Simulation summary

crystal, space group, case, theory, remark, result, experimental value
Ge2SSe, "Pmn2_1, No. 31", -, r²SCAN+rVV10, -, computed energy band gap 1.19 eV, "Ge2SSe (alloy, Pnma): band gap = 1.28 eV (optical absorption)"
Cs2MnSe2, Ibam, -, DFT-LDA, -, largest atomic spin magnetic moment 4.226 μ_B, -
MgCsBr3, "P6_3/mmc, No. 194", -, HSE06@PBE, -, computed energy band gap 5.19 eV, -
CoRu3, "Imm2, No. 44", +1.5% uniaxial strain along [010], PET-OMat-S (machine-learned potential), -, ΔE vs. the undeformed cell 3.815 meV per atom; uniaxial stress (tension positive) 6.324 GPa, -
ilmenite-type ZnSnO3, R-3, +2% biaxial strain in the (0001) plane, DFT (PBEsol), -, electron band mass 0.17 mₑ, -
Hf2SeTe3, "Pm, No. 6", -, DFT (PBEsol), -, cell volume per atom 27.9 Å³/atom, -
HgPb3Se4, "R-3m, No. 166", -, r2SCAN meta-GGA, -, electron band mass 0.21 mₑ, -
Ca2SeTe, R3m, -, r2SCAN meta-GGA, -, computed Eg (direct) 3.061 eV, -
Hg3CdSTe3, "Pmm2, No. 25", +2.25% uniaxial strain along [100], r2SCAN meta-GGA, doubtful: so small a gap may close between the k-points, computed energy band gap 0.04 eV, -
AlYSc2O6, "R3, No. 146", -, DFT-LDA, -, cell volume per atom 10.8 Å³/atom, -
HfSn2SiO8, P3m1, -, PBE0, -, computed Eg (direct) 5.394 eV, -
SnSi5, "P3m1, No. 156", -, PET-OMAD-S (machine-learned potential), without LO-TO splitting, highest phonon wavenumber at q = 0 (without LO–TO splitting) 474 cm^-1, -